Pb2SeS (P4/nmm), 2 + 2 superlattice / LDA / Voigt–Reuss–Hill shear modulus 33.40 GPa / Hill Young's modulus EH 84.60 GPa / ν_VRH 0.267 / aggregate compressional wave velocity VP 3.520 km/s / polycrystalline shear wave velocity 1.986 km/s / Debye temperature (elastic) 222.7 K
CaLaCu2Si2Ge2 (Amm2), 1 + 1 superlattice / PET-OMat-S (machine-learned potential) / Voigt–Reuss–Hill shear modulus 38.52 GPa / Hill Young's modulus EH 98.88 GPa / maximum zone-centre phonon frequency ω_max of the modelled cell 347.3 cm-1 / ν_VRH 0.283 / aggregate compressional wave velocity VP 4.817 km/s / polycrystalline shear wave velocity 2.648 km/s
MoWIrCo (P4/mmm), 1 + 1 superlattice / PET-OMat-S (machine-learned potential) / Voigt–Reuss–Hill shear modulus 132.0 GPa / Hill Young's modulus EH 342.6 GPa / C11 366.0 GPa / C12 258.8 GPa / C13 209.4 GPa / C33 457.1 GPa
cubic zinc selenide / PET-MAD-S 1.6 (machine-learned potential) / Voigt–Reuss–Hill shear modulus 30.27 GPa / Hill Young's modulus EH 77.84 GPa / C11 86.45 GPa / C12 47.57 GPa / C44 40.74 GPa / ν_VRH 0.286 [experimental value: shear modulus 29.1 GPa, Young's modulus 70.97 GPa, C11 82.6 GPa (cubic), C12 48.8 GPa (cubic ZnS structure), C44 44.05 GPa (cubic, single crystal, 298 K, constant E), Poisson's ratio 0.28 (zinc blende)]
Pd2Te (P63/mmc) / PET-MAD-S 1.6 (machine-learned potential) / Voigt–Reuss–Hill shear modulus 18.56 GPa / Hill Young's modulus EH 52.77 GPa / C11 130.5 GPa / C12 115.9 GPa / C13 94.75 GPa / C33 135.5 GPa
HfZr3Ti3In (P-6m2), 1 + 1 superlattice / PET-OMat-S (machine-learned potential) / Voigt–Reuss–Hill shear modulus 28.02 GPa / Hill Young's modulus EH 76.35 GPa / C11 131.8 GPa / C12 84.93 GPa / C13 61.54 GPa / C33 151.7 GPa
TlAgS (P4/nmm) / PET-OMat-S (machine-learned potential) / Voigt–Reuss–Hill shear modulus 6.71 GPa / Hill Young's modulus EH 18.48 GPa / C11 46.34 GPa / C12 17.51 GPa / C13 21.21 GPa / C33 24.79 GPa
Zr2Ir3Ni3 (Pmmm) / MACE-MPA-0 (machine-learned potential) / Voigt–Reuss–Hill shear modulus 113.5 GPa / Hill Young's modulus EH 289.7 GPa / maximum zone-centre phonon frequency ω_max of the modelled cell 227.3 cm-1 / ν_VRH 0.276 / aggregate compressional wave velocity VP 5.277 km/s / polycrystalline shear wave velocity 2.933 km/s
CsPbAs (R3m) / PET-OMAD-S (machine-learned potential) / Voigt–Reuss–Hill shear modulus 12.15 GPa / Hill Young's modulus EH 31.01 GPa / C11 41.10 GPa / C12 20.32 GPa / C13 13.14 GPa / C33 34.49 GPa
ordered LaCuZn2Si0.5Ge0.5 (Pmm2), 1 + 1 superlattice / PET-OMat-S (machine-learned potential) / Voigt–Reuss–Hill shear modulus 39.97 GPa / Hill Young's modulus EH 103.0 GPa / ν_VRH 0.288 / aggregate compressional wave velocity VP 4.450 km/s / polycrystalline shear wave velocity 2.427 km/s / Debye temperature (elastic) 303.2 K
HP3-silicon disulfide / r2SCAN / Voigt–Reuss–Hill shear modulus 22.10 GPa / Hill Young's modulus EH 53.33 GPa / C11 59.65 GPa / C12 -2.38 GPa / C13 29.54 GPa / C33 55.70 GPa
TaZn2Tl (P4/mmm) / SevenNet-l3i5 (machine-learned potential) / Voigt–Reuss–Hill shear modulus 13.96 GPa / Hill Young's modulus EH 39.94 GPa / C11 119.1 GPa / C12 66.61 GPa / C13 95.64 GPa / C33 124.5 GPa
ordered Al0.5Ga0.5N (P3m1), 3 + 3 superlattice / HSE06 / Voigt–Reuss–Hill shear modulus 123.7 GPa / Hill Young's modulus EH 311.1 GPa / ν_VRH 0.258 / empirically estimated Vickers hardness 18.68 GPa / aggregate compressional wave velocity VP 8.916 km/s / polycrystalline shear wave velocity 5.093 km/s
Ti6NiPt (F4132), 2 + 2 superlattice / PET-OMat-S (machine-learned potential) / Voigt–Reuss–Hill shear modulus 51.45 GPa / Hill Young's modulus EH 137.4 GPa / ν_VRH 0.336 / aggregate compressional wave velocity VP 5.364 km/s / polycrystalline shear wave velocity 2.669 km/s / Debye temperature (elastic) 357.3 K
ordered IrSn0.5Ge0.5 (P-3m1), 2 + 2 superlattice / PET-OMat-S (machine-learned potential) / Voigt–Reuss–Hill shear modulus 55.71 GPa / Hill Young's modulus EH 150.1 GPa / ν_VRH 0.347 / aggregate compressional wave velocity VP 4.268 km/s / polycrystalline shear wave velocity 2.066 km/s / Debye temperature (elastic) 262.3 K
ordered FrZn0.5Cd0.5As (P-6m2), 1 + 1 superlattice / PET-MAD-S 1.6 (machine-learned potential) / Voigt–Reuss–Hill shear modulus 16.09 GPa / Hill Young's modulus EH 41.02 GPa / C11 69.80 GPa / C12 26.61 GPa / C13 10.87 GPa / C33 46.74 GPa
Cd2ZnHgS4 (Pm), 1 + 1 superlattice / Stillinger-Weber (force field) / Voigt–Reuss–Hill shear modulus 32.66 GPa / Hill Young's modulus EH 84.02 GPa / ν_VRH 0.286 / aggregate compressional wave velocity VP 4.475 km/s / polycrystalline shear wave velocity 2.449 km/s / Debye temperature (elastic) 283.4 K
CrGeO2 (R-3m) / PET-OMat-S (machine-learned potential) / Voigt–Reuss–Hill shear modulus 62.10 GPa / Hill Young's modulus EH 161.1 GPa / C11 222.3 GPa / C12 81.53 GPa / C13 60.57 GPa / C33 354.4 GPa
MgCdSc4O2 (R-3m), 1 + 1 superlattice / SevenNet-l3i5 (machine-learned potential) / Voigt–Reuss–Hill shear modulus 49.23 GPa / Hill Young's modulus EH 130.2 GPa / C11 200.8 GPa / C12 98.56 GPa / C13 75.53 GPa / C33 200.8 GPa
MoW (P4/nmm), 2 + 2 superlattice / EAM (force field) / Voigt–Reuss–Hill shear modulus 138.6 GPa / Hill Young's modulus EH 358.9 GPa / ν_VRH 0.295 / aggregate compressional wave velocity VP 5.695 km/s / polycrystalline shear wave velocity 3.072 km/s / Debye temperature (elastic) 406.7 K
OsRuAl4 (P21/c), 2 + 2 superlattice / PBEsol / Voigt–Reuss–Hill shear modulus 87.78 GPa / Hill Young's modulus EH 227.0 GPa / ν_VRH 0.293 / aggregate compressional wave velocity VP 6.132 km/s / polycrystalline shear wave velocity 3.319 km/s / Debye temperature (elastic) 459.0 K
KNaTe (P4/nmm) / PBEsol / Voigt–Reuss–Hill shear modulus 9.82 GPa / Hill Young's modulus EH 24.95 GPa / C11 33.34 GPa / C12 6.48 GPa / C13 13.26 GPa / C33 29.98 GPa
TiNbMoRu4Ag (P4/mmm), 1 + 1 superlattice / PET-MAD-S 1.6 (machine-learned potential) / Voigt–Reuss–Hill shear modulus 88.66 GPa / Hill Young's modulus EH 231.9 GPa / C11 341.1 GPa / C12 143.0 GPa / C13 137.6 GPa / C33 297.8 GPa
ordered K0.5Na0.5CuSe (P-3m1) / PBEsol / Voigt–Reuss–Hill shear modulus 24.52 GPa / Hill Young's modulus EH 61.68 GPa / C11 119.6 GPa / C12 48.55 GPa / C13 16.25 GPa / C33 43.03 GPa